## Ba₂ZnSeO₆ (space group Fm3̄m, no. 225)
r2SCAN results
crystallographic density D_x: 6.732 g/cm^3
average nearest-neighbor distance ⟨d_NN⟩: 2.068 Å
length of lattice vector a: 7.980 Å
average of the 6 shortest interatomic distances from the Zn site: 2.150 Å

## TmZnSn (space group P63/mmc)
PBEsol results
crystallographic density D_x: 8.940 g/cm^3
average nearest-neighbor distance ⟨d_NN⟩: 2.845 Å
length of lattice vector a: 4.617 Å
lattice parameter c: 7.106 Å
average of the 3 shortest interatomic distances from the Sn site: 2.665 Å

## CsRbHgTe (space group P4̄3m, no. 215)
HSE06 results
theoretical energy band gap: 2.6 eV

## Sr₂MoAgO₆ (space group C2/m, no. 12)
SCAN results
DOS near E_F (about ±0.2 eV): 0.360 states/eV per atom

## zinc-blende ZnTe, +2.4% shear deformation between [110] and [001]
PBEsol+D3(BJ) results
directionally averaged hole effective mass (harmonic mean): 0.203 m₀
E_strained − E_unstrained: 1.624 meV per atom
shear stress τ: 0.806 GPa
observed: unstrained ZnTe (zincblende, F-43m): hole mass 0.6 m_e

## BiTeSe₃ (space group P2₁/m, no. 11), at a pressure of 0.5 GPa
HSE06 results
theoretical energy band gap: 0.0 eV

## Ca₃GdNP₂ (space group Immm, no. 71)
PBEsol results
Hill-averaged shear modulus G_H: 47.79 GPa
E_VRH: 117.1 GPa
largest atomic spin magnetic moment: 6.758 μ_B
Poisson's ratio (Hill): 0.225
longitudinal wave velocity of the polycrystalline aggregate: 5.935 km/s
polycrystalline transverse sound velocity: 3.537 km/s

## In2Al4N3P3 (space group P3m1)
r2SCAN results
DOS near E_F (about ±0.4 eV): 0.041 states/eV per atom

## UV₂ (space group Fd3̄m, no. 227), +4.5% strain applied along the [001] axis
HSE06 results
min. optical phonon freq. at Γ (imag. as negative): 74.68 1/cm

## C₁₀HgMn₂O₁₀ (space group P1̄, no. 2), at a pressure of 1.5 GPa
optPBE-vdW results
atomic volume: 14 Å^3/atom
observed: C10HgMn2O10 (P-1) at ambient pressure: volume 16.19 Å³/atom (diffraction)

## Pd₄Cu₃Sn₂ (space group C2/m, no. 12), (100) plane strained biaxially by +2%
PBEsol results
remark: doubtful
E_strained − E_unstrained: 8.264 meV per atom

## Ag₉Al₅Zn (space group R3, no. 146)
HSE06 results
ΔE_f: 0.0 eV/atom

## SrIn₂O₄ (space group C2/m, no. 12), using the SrBi₂O₄ cell parameters
HSE06+D3(BJ) results
theoretical energy band gap: 1.9 eV
observed: unstrained SrIn2O4 (tunnel structure, Pnma): band gap 3.6 eV

## Hf3Si3N8 (space group R3)
r2SCAN results
atomic volume: 12 Å^3/atom

## Na₃AlF₆ (space group I4/mmm, no. 139), at a pressure of 20 GPa
LDA results
remark: doubtful
directionally averaged hole effective mass (harmonic mean): 4.553 m₀

## ScYAsSb (space group R3m, no. 160)
r2SCAN results
crystallographic density D_x: 5.490 g/cm^3
average nearest-neighbor distance ⟨d_NN⟩: 2.861 Å
length of lattice vector a: 4.119 Å
lattice parameter c: 20.41 Å
average of the 6 shortest interatomic distances from the Sc site: 2.868 Å